DFT results

Crystal	Symmetry	Case	expt.	Theory	Remark	Result
rhombohedral LaKO2	R-3m, No. 166	-	-	PBE	-	me* 0.81 m_0
ordered MoS1.5Se0.5	-	atomically thin sheet, +0.5% biaxial strain in its plane	-	MS2	doubtful	ionization potential 5.72 eV
monoclinic KO3Cl	-	-	volume 17.05 Å³/atom (diffraction)	RPBE	-	average volume per atom 21.3 Å³/atom
R8 Si	R-3, No. 148	+1% uniaxial strain along [0001]	unstrained Si (Fd-3m): volume 20.02 Å³/atom (diffraction)	PBE	-	average volume per atom 18.4 Å³/atom